Simulation summary

crystal; symmetry; system; functional; remark; calculated band gap Eg [eV]; measured
CsNiNp2S4; Cmcm, no. 63; -; HSE06; -; 0.63; -
Li2CeCoH8; P-3m1, no. 164; -; HSE06; -; 2.57; -
AgZn2GaO4; I-42m, no. 121; -; GW (G0W0@r²SCAN); -; 2.09; -
SrCuTeF; P4/nmm, no. 129; -; GW (G0W0@r²SCAN); -; 2.92; -
SrBiTeO6; P-31c, no. 163; -; HSE06; -; 0.97; -
cadmium diarsenide (CdAs2); I4122, no. 98; -; GW (G0W0@r²SCAN); -; 0.94; band gap = 1.0 eV (tetragonal)
chalcopyrite copper indium selenide; -; structure from HSE06 relaxation; G0W0@HSE06; -; 1.10; band gap = 1.04 eV (chalcopyrite, 300 K)
La3Mo2O10; P1, no. 1; -; GW (G0W0@r²SCAN); -; 1.06; -
La2SiO4(CO3); P-1, no. 2; -; GW (G0W0@r²SCAN); -; 7.36; -
CeCoF6; R-3m; -; HSE06; -; 2.07; -
TbVO3; P21/c, no. 14; -; HSE06; 4f levels left out; 2.79; -
CuIn3P2Te2; P-4m2, no. 115; -; GW (G0W0@r²SCAN); -; 0.76; -
Zn2SnGeN4; Pmn21, no. 31; -; GW (G0W0@r²SCAN); -; 2.14; -
Ag2NiCoF7; Imma, no. 74; -; r²SCAN+U; -; 0.54; -
chalcopyrite CuBS2; -; -; GW (G0W0@r²SCAN); -; 2.88; optical gap = 3.61 eV (at an unstated temperature, by diffuse reflectance, on a powder)
Ag4BiF8; R-3m, no. 166; -; HSE06; -; 0.11; -
LiPu2N3; Immm; -; r2SCAN; -; 0.30; -
AgGa3As2Se2; P-4m2, no. 115; -; GW (G0W0@r²SCAN); -; 1.07; -
FeBON; Pmc21; -; HSE06; -; 2.39; -
Mo2SbO8; C2/m, no. 12; -; HSE06; -; 0.70; -
NiZr2S4; Cm, no. 8; -; GW (G0W0@HSE06); -; 0.62; -
Cu2ZnGeTe2S2; C2, no. 5; -; GW (G0W0@r²SCAN); -; 0.95; -
Ba2EuPtO6; Fm-3m, no. 225; -; HSE06; -; 0.33; -
sperrylite (platinum diarsenide); -; geometry: r2SCAN; G0W0@HSE06; -; 0.56; band gap = 0.5 eV (ceramic, thermal gap, approximate, resistivity vs temperature)